Q: What does r2SCAN+D3(BJ)-ATM give for F$_3$Li$_2$Na (Immm) (under an applied pressure of 4.5 GPa)?
A: The cell volume per atom is 8.8 Å³ per atom.

Task: estimate the r2SCAN result for Ga$_2$N$_5$Sc$_2$Y (R3m) (in the unit cell of YSc$_2$In$_2$N$_5$).
Answer: average electron effective mass 0.49 m0

Q: What does revTPSS give for CHf$_2$N (C2/m) (C2/m site ordering)?
A: The electronic DOS in a window of about ±0.4 eV centered on the Fermi energy is 0.205 states/eV per atom.

Task: estimate the PBEsol+U result for ordered Zr$_{0.25}$Ti$_{0.75}$O$_2$ (P2/m) (ε$_{biax}$ = -3% in the (010) plane, all other strains zero).
Answer: theoretical minimum direct band gap 2.508 eV

Q: What does PET-OMat-S (machine-learned potential) give for C$_6$Nb$_5$ (P6$_3$/mcm)?
A: The cell volume per atom is 12.2 Å³ per atom.

Task: estimate the PBEsol result for ordered CoGa$_{0.5}$Al$_{0.5}$ (P4/mmm) (ε_[110] = +1%, uniaxial).
Answer: electronic DOS in a window of about ±0.2 eV centered on the Fermi energy 0.524 states/eV per atom, average v$_F$ 2.573 10⁵ m/s, strain energy per atom 0.954 meV/atom and uniaxial tensile stress (negative in compression) 2.749 GPa

Q: What does PBEsol give for AlCNa$_3$Se (Ima2) ((001) biaxial strain, ε = +1%) (remark: doubtful)?
A: The m$_h$* (harmonic average over directions) is 1.686 m0.

Q: What does PET-OMat-S (machine-learned potential) give for CGePb$_2$ (Cm)?
A: The K$_0$ is 40 GPa.

Q: What does LDA give for cubic O$_3$W (ε_[001] = -0.8%, uniaxial) (remark: doubtful)?
A: The wavenumber of the lowest-lying optical phonon at the Brillouin zone centre (negative if imaginary) is -254.5 cm⁻¹.

Task: estimate the GFN1-xTB (tight binding) result for WMo2VS8 (Imm2) (remark: doubtful: it relaxed to a cell whose proportions differ from the given one's by over 8%).
Answer: wavenumber of the lowest-lying optical phonon at the Brillouin zone centre (negative if imaginary) 17.59 cm⁻¹

Q: What does rigid-ion Morse (force field) give for theta-Al$_2$O$_3$ (ε_[010] = +4.5%, uniaxial)?
A: The strain energy per atom is 15.51 meV/atom and the uniaxial tensile stress (negative in compression) is 11.90 GPa.

Q: What does SevenNet-0 (machine-learned potential) give for Cu$_5$Ni$_2$ (R-3m) (ε$_{biax}$ = +2.4% in the (0001) plane, all other strains zero)?
A: The strain energy per atom is 12.59 meV/atom and the mean in-plane normal stress in the tension-positive convention is 6.923 GPa.

Q: What does PBEsol give for CNb$_2$ (P-3m1) ((0001) biaxial strain, ε = -1%)?
A: The wavenumber of the lowest-lying optical phonon at the Brillouin zone centre (negative if imaginary) is 158.6 cm⁻¹.

Q: What does PBE give for spinel Al$_2$MgS$_4$?
A: The wavenumber of the lowest-lying optical phonon at the Brillouin zone centre (negative if imaginary) is 133.0 cm⁻¹, the average high-frequency dielectric constant is 5.550, the mean long-wavelength refractive index is 2.356 and the birefringence (n$_e$ − n$_o$) is 0.000.

Q: What does LDA give for ordered Si$_{0.125}$Ge$_{0.875}$ (P3m1) (ε_[0001] = -3%, uniaxial) (remark: doubtful)?
A: The strain energy per atom is 9.650 meV/atom.

Q: What does PET-OMat-S (machine-learned potential) give for CHf$_3$N$_5$Nb$_3$ (P4mm)?
A: The elastic stiffness coefficient c$_{11}$ is 445.1 GPa, the elastic stiffness coefficient c$_{12}$ is 238.9 GPa, the elastic stiffness coefficient c$_{13}$ is 135.6 GPa, the elastic stiffness coefficient c$_{33}$ is 500.0 GPa and the elastic stiffness coefficient c$_{44}$ is -10.93 GPa.

Task: estimate the LDA result for Al5P3As2 (I-4m2).
Answer: elastic stiffness coefficient c$_{13}$ 61.54 GPa, elastic stiffness coefficient c$_{33}$ 124.2 GPa, elastic stiffness coefficient c$_{44}$ 60.15 GPa, Poisson's ratio (Voigt–Reuss–Hill average) 0.263, Vickers hardness (empirical model) 7.046 GPa and longitudinal sound velocity v$_l$ (polycrystalline) 6.952 km/s

Q: What does PBEsol give for O$_2$V (P4$_2$/mnm) (in the unit cell of NbO$_2$)?
A: The electronic DOS in a window of about ±0.2 eV centered on the Fermi energy is 0.683 states/eV per atom, the degree of spin polarisation around E$_F$ is 99.33 % and the maximum local spin moment is 1.108 Bohr magnetons.

Task: estimate the PBEsol result for Pb2Sn4S3Se3 (P2/m) (-1.6% biaxial strain in the (001) plane).
Answer: cell volume per atom 25.3 Å³ per atom

Q: What does PBE+D3 give for PSbSr (P4/nmm) ((001) biaxial strain, ε = +2.4%)?
A: The cell volume per atom is 30.4 Å³ per atom.

Q: What does rSCAN give for Ni (Fm-3m) (spins ferromagnetic)?
A: The maximum local spin moment is 0.820 Bohr magnetons.
In experiments on Ni (Fm-3m), the ordered moment is 0.6 μB (for Ni, reduced to saturation at 0 K).

Q: What does LDA give for SnZn (Pbca)?
A: The heat of formation is 0.18 eV/atom.

Task: estimate the AM05 result for δ-NTa (Fm-3m) (remark: doubtful).
Answer: average v$_F$ 9.757 10⁵ m/s

Task: estimate the PBE+D3(BJ) result for ordered WS$_{0.5}$Se$_{1.5}$ (P3m1).
Answer: cell volume per atom 19.2 Å³ per atom

Q: What does PBEsol give for Al$_6$N$_5$P (P31m)?
A: The elastic stiffness coefficient c$_{33}$ is 316.6 GPa, the elastic stiffness coefficient c$_{44}$ is 86.90 GPa, the Poisson's ratio (Voigt–Reuss–Hill average) is 0.264, the longitudinal sound velocity v$_l$ (polycrystalline) is 9.817 km/s, the polycrystalline transverse sound velocity is 5.557 km/s and the elastic Debye temperature θ$_D$ is 809.9 K.

Q: What does PBE+D3 give for wurtzite CdTe?
A: The m$_h$* (harmonic average over directions) is 0.172 m0, the modulus of rigidity (Hill average) is 12.08 GPa, the polycrystalline Young's modulus (Hill) is 32.85 GPa, the elastic stiffness coefficient c$_{11}$ is 56.03 GPa and the elastic stiffness coefficient c$_{12}$ is 33.12 GPa.
When CdTe (F-43m) is measured, the shear modulus is 14.2 GPa and the Young's modulus is 36.5 GPa. When CdTe (zincblende, F-43m) is measured, the hole mass is 0.63 m_e (300 K).

Task: estimate the PET-MAD-S 1.6 (machine-learned potential) result for Ti8N5 (P-4m2).
Answer: cell volume per atom 11.5 Å³ per atom

Task: estimate the PBEsol result for AlGa$_2$Sb$_3$ (P3m1).
Answer: wavenumber of the lowest-lying optical phonon at the Brillouin zone centre (negative if imaginary) 28.25 cm⁻¹

Q: What does PET-MAD-S 1.6 (machine-learned potential) give for HgPb$_2$S$_2$Se (P3m1)?
A: The cell volume per atom is 25.7 Å³ per atom.

Task: estimate the r2SCAN result for Au$_4$In$_2$Rb (I4/mcm) (ε_[001] = +1.6%, uniaxial).
Answer: uniaxial tensile stress (negative in compression) 1.677 GPa

Task: estimate the SevenNet-0 (machine-learned potential) result for LiFeF4 (I41/amd) (at 7.5 GPa) (remark: not the ground state).
Answer: cell volume per atom 10.6 Å³ per atom

Q: What does PBE give for YPbPS (P4/mmm) (+1.2% biaxial strain in the (001) plane)?
A: The out-of-plane strain ε$_⊥$ for the (001) orientation is -0.311 %.